First-principles data

Formula & Symmetry & System & Method & Remark & Result & experiment \\
\hline
PbTiO$_3$ & P4mm, No. 99 & under 8 GPa pressure & PBEsol & - & volume 11.7 Å³ per atom & PbTiO3 (P4mm) at ambient pressure: volume 12.66 Å³/atom (90 K, diffraction) \\
rock-salt CsCl & - & - & HSE06@PBE & - & computed smallest direct gap 6.369 eV & CsCl (CsCl type, Pm-3m): band gap 8.3 eV (mostly low-temperature values) \\
HgZnS2 & R3m & - & HSE06@PBE & - & computed smallest direct gap 1.423 eV & - \\
sphalerite ZnSe & - & biaxially strained by +1.5% in the (001) plane & PBEsol & - & computed smallest direct gap 1.107 eV & unstrained ZnSe (zincblende, F-43m): band gap 2.67 eV \\
SrPbMo$_2$O$_8$ & I$\bar{4}$, No. 82 & - & PBEsol & - & birefringence (extraordinary less ordinary index) -0.048 & - \\
rock-salt PbTe & - & - & PBE & - & volume 35.3 Å³ per atom & volume 33.61 Å³/atom (298 K, diffraction) \\
GaBAs$_2$ & I$\bar{4}$2d, No. 122 & - & SevenNet-0 (machine-learned potential) & - & bulk modulus 81 GPa & - \\
TiTaCu2 & P-6m2 & - & PBEsol & without LO-TO splitting & highest zone-center phonon 246 cm⁻¹ & - \\
B2 LuHg & - & - & PET-OMAD-S (machine-learned potential) & without LO-TO splitting & highest zone-center phonon 87 cm⁻¹ & - \\
zinc-blende CdS & - & - & PBE0 & - & computed band gap 2.86 eV & band gap 2.4 eV (zincblende, 300 K, direct) \\
cubic InP & F$\bar{4}$3m, No. 216 & under 2 GPa pressure & PBEsol & - & computed smallest direct gap 0.704 eV & InP (F-43m) at ambient pressure: band gap 1.35 eV (300 K) \\
rutile MgF$_2$ & P4$_2$/mnm, No. 136 & +1% [001] uniaxial strain & LAK & - & hole mass (harmonic mean over directions) 2.899 m_e; energy relative to the unstrained cell 0.491 meV/atom; uniaxial stress, positive in tension 1.782 GPa & - \\